InY₃Te₆ (space group Cmc2₁, no. 36)
functional: r2SCAN+rVV10
CBM effective mass: 0.63 m₀

YRu2Ga2B (space group P4/mmm)
functional: r²SCAN
formation energy per atom: -0.66 eV atom⁻¹

CsVF3 (space group Pm-3m)
functional: r2SCAN+U
convex hull distance ΔE_hull: 11 meV per atom
ρ_calc: 5.09 g/cm^3

PaLa₂Rb₂S₆ (space group C2/m, no. 12)
functional: r2SCAN+rVV10
Pa 5f orbital occupancy per atom: 1.8
mean energy of the filled protactinium 5f states measured from the valence band edge: -1.30 eV
S 3p orbital occupancy per atom: 4.7
mean energy of the filled sulfur 3p states measured from the valence band edge: -3.33 eV

SnIn₂Pt₃Y₃ (space group Amm2, no. 38)
functional: r²SCAN
remark: metallic, and in good metals electrons carry most of the heat
bulk/shear modulus ratio: 2.36
longitudinal sound velocity: 4.17 km s⁻¹
transverse wave speed c_T: 2.17 km s⁻¹
mean sound velocity v_m: 2.43 km s⁻¹
Debye temperature T_D: 260 K
minimal lattice thermal conductivity (k_min): 0.61 W/mK

K₂PtN₄O₈Cl₂ (space group P2₁/c, no. 14)
functional: r²SCAN
K 3p orbital occupancy per atom: 6.0
mean energy of the filled potassium 3p states measured from the valence band edge: -11.60 eV
Pt 5d orbital occupancy per atom: 8.2
mean energy of the filled platinum 5d states measured from the valence band edge: -3.50 eV
N 2p orbital occupancy per atom: 2.5
mean energy of the filled nitrogen 2p states measured from the valence band edge: -7.57 eV

Rh₂V (space group Pnma, no. 62)
functional: r²SCAN
ε_2 at 3 eV excluding the intraband (Drude) term: 33
ε_2 at 5 eV excluding the intraband (Drude) term: 8.7

InZr₄C₂S (space group P6̄m2, no. 187)
functional: r²SCAN
shear modulus: 103 GPa
Young's modulus: 249 GPa
lateral contraction ratio ν: 0.21
ρ_calc: 6.55 g/cm^3
bulk modulus (K): 144 GPa
elastic anisotropy index Aᵁ: 0.01

Ni(NO₃)₂·6H₂O (space group P1̄, no. 2)
functional: r2SCAN+U+rVV10
volume: 8.2 Å3/atom
observed: volume = 8.88 Å³/atom (diffraction)

Ba5Pt2O9 (space group P321)
functional: r2SCAN shifted to the HSE06 gap
refractive index in the long-wavelength limit: 2.12
ε_∞: 4.51
refractive index at 589 nm: 2.19
long-wavelength birefringence: 0.090
birefringence at a wavelength of 589 nm: 0.105
reciprocal dispersive power: 24

Cd₂KCs₂Cl₇ (space group I4/mmm, no. 139)
functional: r2SCAN+rVV10
Cs 5p orbital occupancy per atom: 6.0
mean energy of the filled cesium 5p states measured from the valence band edge: -6.19 eV
K 3p orbital occupancy per atom: 6.0
mean energy of the filled potassium 3p states measured from the valence band edge: -11.74 eV
Cd 4d orbital occupancy per atom: 10
mean energy of the filled cadmium 4d states measured from the valence band edge: -6.64 eV

Fe5P6TeO24 (space group P1)
functional: r2SCAN+U
elastic stiffness constant C11: 145 GPa
elastic stiffness constant C12: 95.0 GPa
elastic stiffness constant C13: 89.5 GPa
elastic stiffness constant C22: 174 GPa
elastic stiffness constant C23: 85.6 GPa
elastic stiffness constant C33: 201 GPa

AgGdSe₂ (space group I4₁md, no. 109)
functional: r2SCAN+rVV10
ρ_calc: 7.14 g/cm^3
observed: AgGdSe2 (tetragonal, AgYbS2 type, I41md): density = 7.03 g/cm³ (X-ray)

Y₆C₂AsSe₃ (space group C2/m, no. 12)
functional: r²SCAN
computed energy gap: 0.00 eV

NbCr2Si6 (space group C222)
functional: r²SCAN
computed energy gap: 0.00 eV

MnSrBaSe₃ (space group Cmcm, no. 63)
functional: r2SCAN+rVV10
hole effective mass along [001]: 2.5 m₀
m_h* (∥ b): 5.6 m₀
effective hole mass parallel to a: 20 m₀